{"formula": "ZrS2", "sg": "Fd-3m", "xc": "r2SCAN meta-GGA", "cell volume per atom [Å^3/atom]": 23.8}
{"formula": "CaNbB4", "sg": "P6/mmm", "xc": "SevenNet-0 (machine-learned potential)", "elastic constant C44 [GPa]": 98.81, "polycrystalline Poisson's ratio ν (Hill average)": 0.298, "aggregate compressional wave velocity VP [km/s]": 8.764, "speed of sound (shear waves, polycrystal) [km/s]": 4.703, "ΘD (elastic) [K]": 716.2}
{"formula": "Ba2RhTaO6", "sg": "Fm-3m", "xc": "PBE0-1/3", "cell volume per atom [Å^3/atom]": 13.1}
{"formula": "Cu3CsSSe", "sg": "No. 156", "xc": "DFT (PBEsol)", "cell volume per atom [Å^3/atom]": 27.3}
{"formula": "Ir5V", "sg": "No. 65", "xc": "mBEEF", "cell volume per atom [Å^3/atom]": 13.4}
{"formula": "In5As2Sb3", "sg": "No. 160", "xc": "r2SCAN+D4", "cell volume per atom [Å^3/atom]": 32.1}
{"formula": "Ta2O5", "sg": "Cmmm", "case": "+5.4% shear strain between [100] and [010]", "xc": "rev-vdW-DF2", "strain energy per atom [meV atom⁻¹]": 1.785, "shearing stress [GPa]": 0.857}
{"formula": "Cu2BaSiSe2Te2", "sg": "No. 5", "xc": "PET-MAD-S 1.6 (machine-learned potential)", "E_f [eV/atom]": -0.73}
{"formula": "PtNiF6", "sg": "No. 148", "case": "(10-10) plane strained biaxially by -0.75%", "xc": "SevenNet-0 (machine-learned potential)", "remark": "without LO-TO splitting", "highest optical phonon frequency at Γ [cm-1]": 581}
{"formula": "Ga2InN2As", "sg": "No. 156", "case": "under an applied pressure of 10 GPa", "xc": "PET-OMat-S (machine-learned potential)", "lowest optical phonon frequency at Γ (imaginary shown as negative) [cm-1]": 50.24}
{"formula": "Au2ZrHf", "sg": "No. 99", "xc": "DFT (PBEsol)", "E_f [eV/atom]": -0.58}
{"formula": "LiNaSO4", "sg": "No. 82", "xc": "DFT (PBEsol)", "bulk modulus B0 [GPa]": 37}
{"formula": "InLuKCsCl6", "sg": "No. 146", "xc": "r2SCAN meta-GGA", "ρ [g/cc]": 3.349, "nearest-neighbor distance averaged over all atoms [Å]": 2.786, "lattice parameter along the a axis [Å]": 7.991, "c [Å]": 18.15, "mean distance d_avg of the 6 nearest atoms from the Lu site [Å]": 2.590}
{"formula": "PbHgMg2", "sg": "No. 225", "xc": "PET-MAD-S 1.6 (machine-learned potential)", "remark": "without LO-TO splitting", "highest optical phonon frequency at Γ [cm-1]": 152}
{"formula": "PdMoTi2", "sg": "No. 123", "xc": "HSE06 hybrid DFT", "E_f [eV/atom]": -0.48}
{"formula": "W6IrNi", "sg": "Pm-3", "xc": "OFR2", "E_f [eV/atom]": 0.08}
{"formula": "rhombohedral FeBiO3", "case": "-1.5% [0001] uniaxial strain, lateral dimensions fixed", "xc": "DD-PBE0", "magnetic moment per atom [μ_B/atom]": 0.00, "measured": "FeBiO3 (perovskite): saturation moment per atom = 0.01 μB (in a saturating field, 5 K, weak ferromagnetism of canted antiferromagnet, epitaxial film, SQUID magnetometry)"}
{"formula": "InZr2N", "sg": "No. 160", "xc": "MACE-MPA-0 (machine-learned potential)", "remark": "without LO-TO splitting", "highest optical phonon frequency at Γ [cm-1]": 428}
{"formula": "SiO2", "sg": "No. 20", "xc": "DFT-LDA", "calculated smallest direct gap [eV]": 5.497, "measured": "SiO2 (P42/mnm): optical gap = 8.75 eV (single crystal, 290 K, optical absorption threshold)"}
{"formula": "Hg3ZnSeSTe2", "sg": "Amm2", "xc": "DFT (PBEsol)", "E_f [eV/atom]": -0.23}
{"formula": "In3BN2P2", "sg": "P-4m2", "xc": "r2SCAN-L", "cell volume per atom [Å^3/atom]": 16.9}
{"formula": "Ga2Te5", "sg": "No. 87", "xc": "DFT-LDA", "cell volume per atom [Å^3/atom]": 30.0}
{"formula": "Y2Zr2Ir4AlGa", "sg": "C222", "xc": "DFT (PBEsol)", "cell volume per atom [Å^3/atom]": 19.4}
{"formula": "Y3PS2", "sg": "No. 164", "xc": "r2SCAN meta-GGA", "c-axis resistivity–mean free path product [10⁻¹⁶ Ω m²]": 14.33}
{"formula": "FeV3Ti2", "sg": "No. 166", "xc": "revTPSS", "electronic density of states near the Fermi level (within about 0.4 eV) [states/eV per atom]": 1.059}
{"formula": "Ge3C", "sg": "P3m1", "xc": "HSE12+SOC", "calculated energy gap [eV]": 0.00}
{"formula": "zinc-blende SiGe", "sg": "No. 216", "case": "uniaxial [110] strain of +1.5%", "xc": "r2SCAN meta-GGA", "remark": "without LO-TO splitting", "highest optical phonon frequency at Γ [cm-1]": 416, "measured": "Si0.5Ge0.5 (diamond-type random alloy, Fd-3m): highest zone-centre phonon = 490 cm⁻¹ (film, 300 K, Raman scattering)"}
{"formula": "LiMoTa2", "sg": "No. 123", "case": "fixed Ta2MoZn cell", "xc": "r2SCAN meta-GGA", "electronic density of states near the Fermi level (within about 0.2 eV) [states/eV per atom]": 0.757, "average electron speed at the Fermi level [10⁵ m/s]": 3.963, "ħω_p (directional average) [eV]": 5.424, "Drude ħω_p (ab-plane component) [eV]": 5.584, "intraband plasma frequency ωp (E ∥ c) [eV]": 5.091, "⟨ρλ⟩ (orientational average) [10⁻¹⁶ Ω m²]": 8.807}
{"formula": "InZnRbBr6", "sg": "No. 149", "xc": "r2SCAN+D3(BJ)+SOC", "E_f [eV/atom]": -1.40}
{"formula": "ZnHg2SeTe2", "sg": "No. 119", "xc": "HISS", "calculated smallest direct gap [eV]": 0.804, "harmonic average of the effective mass of holes over crystal directions [mₑ]": 0.140}
{"formula": "InCuPt2", "sg": "No. 47", "xc": "LAK", "cell volume per atom [Å^3/atom]": 16.2}
{"formula": "AlAgPdHf", "sg": "No. 216", "case": "under an applied pressure of 20 GPa", "xc": "HSE06 hybrid DFT", "cell volume per atom [Å^3/atom]": 15.3}